* vacancy-ordered double perovskite Rb₂SnCl₆ [Fm3̄m]: PBE theoretical band gap Eg 2.46 eV [observed: optical gap = 4.42 eV (powder, diffuse reflectance)]
* La₃Ni₂ [R3̄]: WC theoretical band gap Eg 0.00 eV
* TiCl₄ [P2/c], -2.4% biaxial strain in the (001) plane: rev-vdW-DF2 theoretical band gap Eg 2.29 eV
* beta-Si₃N₄ [P6₃/m], at 15 GPa: HSE06@PBE theoretical band gap Eg 5.99 eV [observed: Si3N4 (amorphous) at ambient pressure: band gap = 5.0 eV (approximate value)]
* VWO₅ [Pmm2], +3% biaxial strain in the (001) plane: PBE theoretical band gap Eg 0.00 eV
* Zn₃S₂Se [P3m1], at 1.5 GPa: HSE06@PBE theoretical band gap Eg 2.77 eV
* BaSrZrSnO₆ [F4̄3m], -0.8% biaxial strain in the (001) plane: HSE06@PBE theoretical band gap Eg 6.30 eV
* Bi₂PbHfO₆ [Pmm2]: PBE0 theoretical band gap Eg 2.51 eV
* HgS [I4/mmm]: r²SCAN theoretical band gap Eg 0.00 eV [observed: HgS (cinnabar (alpha), P3121): band gap = 2.1 eV (direct)]
* Ge4TeSe3 [R3m], at 4 GPa: LDA theoretical band gap Eg 0.00 eV
* AlInN₂ [P3m1]: PBE theoretical band gap Eg 0.88 eV [observed: Al0.5In0.5N (alloy, wurtzite, P63mc): optical gap = 2.56 eV (film, sputtered on sapphire, degenerate n-type 10^20-10^21 cm-3, Burstein-Moss shifted)]
* BiSb [F4̄3m]: r2SCAN+rVV10 theoretical band gap Eg 0.00 eV
* Ge₂SiN₄ [Cc], -3% uniaxial strain along [010]: r2SCAN+D3(BJ)-ATM theoretical band gap Eg 3.21 eV
* Sn2S3Se [Pmc21], +1% uniaxial strain along [010]: LDA theoretical band gap Eg 0.46 eV
* BaCaHf2O6 [Pm], +1.5% uniaxial strain along [010]: HSE06@PBE theoretical band gap Eg 5.27 eV
* HfZr3O8 [P1]: HSE06@PBE theoretical band gap Eg 5.63 eV
* Ni₄SiGe₃ [Pm], +3% biaxial strain in the (100) plane, other dimensions held: PBE theoretical band gap Eg 0.00 eV
* Fe₅Co₄Ni [P4/mmm], -1% biaxial strain in the (001) plane: PBEsol theoretical band gap Eg 0.00 eV
* GeSb₂Te₄, 2D sheet, +2% uniaxial strain along a shortest lattice vector, other dimensions held: HSE06@PBE theoretical band gap Eg 1.04 eV
* MgO [Fm3̄m], at 3 GPa: rSCAN theoretical band gap Eg 5.79 eV [observed: MgO (Fm-3m) at ambient pressure: band gap = 7.8 eV]
* GaSi₂VO₈ [I4̄m2]: PBE theoretical band gap Eg 1.27 eV
* Ga₃SeS₂ [C2/m], +0.8% biaxial strain in the (010) plane: PBE+D3(BJ) theoretical band gap Eg 1.20 eV
* TiMo₂ReS₈ [P6̄m2]: LDA theoretical band gap Eg 0.00 eV
* calcite-type MgCO₃, at 5 GPa: PBEsol theoretical band gap Eg 5.02 eV
* ZrHf₃Si₄ [Pmm2]: rSCAN theoretical band gap Eg 0.00 eV
* Ge₂ZrHfO₆ [P4/mmm]: HSE06@PBE theoretical band gap Eg 2.70 eV
* fluorite-type MgF₂, -3% uniaxial strain along [110], other dimensions held: PBE0@PBE theoretical band gap Eg 9.32 eV [observed: unstrained MgF2 (P42/mnm): band gap = 12.2 eV]
* CrPd₃Co₂O₆ [C2/m], +1.5% biaxial strain in the (001) plane: PBEsol theoretical band gap Eg 0.00 eV
* BAlP₂ [R3m]: PBE+D3 theoretical band gap Eg 0.47 eV
* Li₂Sr₆SbAsO₁₂ [R3̄]: r²SCAN theoretical band gap Eg 3.83 eV
* AlBN₂ [P3m1], -2.4% biaxial strain in the (0001) plane: GW (G0W0 from PBE) theoretical band gap Eg 5.22 eV
* CsICl₂ [R3̄m], +4.5% shear strain between [0001] and [1-100]: WC theoretical band gap Eg 2.14 eV